Computed values

Compound, Symmetry, Case, Functional, Result, measured
Ta, -, "(001) film, about 10 Å thick", DFT-PBE, lattice constant a 3.319 Å; mean distance to the nearest neighbour 2.797 Å; height between the outermost atoms 7.940 Å, -
Ga3Al3P2As4, P3m1, "substitutional Mg impurity at the Al site (next to 3 As and 1 P), 8.33% Mg", DFT-PBEsol, lattice constant a 3.945 Å; lattice constant c 19.62 Å; mean distance from the doped site to its 4 nearest neighbours 2.519 Å; change in volume per atom 0.477 %, -
GeSn3O8, P2/m, -, DFT-PBEsol, lattice constant a 4.672 Å; lattice constant b 3.141 Å; lattice constant c 9.382 Å, -
alpha-Si3N4, P31c, "substitutional C impurity at the N site (site 1 of 4), 1 in 16", DFT-PBE, lattice constant a 7.857 Å; lattice constant c 5.696 Å; mean distance from the doped site to its 3 nearest neighbours 1.828 Å; change in volume per atom 1.441 %, -
Mg3ZnO4, Cmmm, under -1% of biaxial strain in the (001) plane ({110} on the underlying cubic axes), DFT-PBEsol, lattice constant a 5.911 Å; lattice constant b 8.366 Å; lattice constant c 3.009 Å, -
Mg2GaAl3O8, P1, -, DFT (r2SCAN), lattice constant a 3.100 Å; lattice constant b 5.376 Å; lattice constant c 8.575 Å, -
Ge5Si, P3m1, "substitutional Ga impurity at the Si site, 1 in 4", DFT-PBE, lattice constant a 4.045 Å; lattice constant c 9.926 Å; mean distance from the doped site to its 4 nearest neighbours 2.481 Å; change in volume per atom 0.766 %, -
CsGdCdTe3, Cmcm, -, DFT-PBEsol, lattice constant a 4.485 Å; lattice constant b 16.75 Å; lattice constant c 11.69 Å, "a = 4.512, b = 16.783, c = 11.818 Å (293 K, diffraction, on the paper's own axes)"
PbSiGe2, P-4m2, "substitutional Ga impurity at the Si site, 12.5% Ga", DFT-PBEsol, lattice constant a 4.157 Å; lattice constant c 6.017 Å; mean distance from the doped site to its 4 nearest neighbours 2.495 Å; change in volume per atom 0.442 %, -
TaNbW2CN3, P4mm, -, DFT (LDA), lattice constant a 3.008 Å; lattice constant c 9.050 Å; density 14.11 g/cm³; mean distance to the nearest neighbour 2.154 Å; mean distance from Nb to its 6 nearest neighbours 2.198 Å; mean distance from W to its 6 nearest neighbours 2.198 Å, -
In2Al3As4Sb, R3m, -, DFT-PBEsol, lattice constant a 4.202 Å; lattice constant c 51.38 Å, -
In2TeS, Pmn21, -, DFT-PBE, lattice constant a 4.243 Å; lattice constant b 5.234 Å; lattice constant c 11.10 Å; density 5.245 g/cm³; mean distance to the nearest neighbour 2.639 Å; shortest distance between two atoms 2.542 Å, -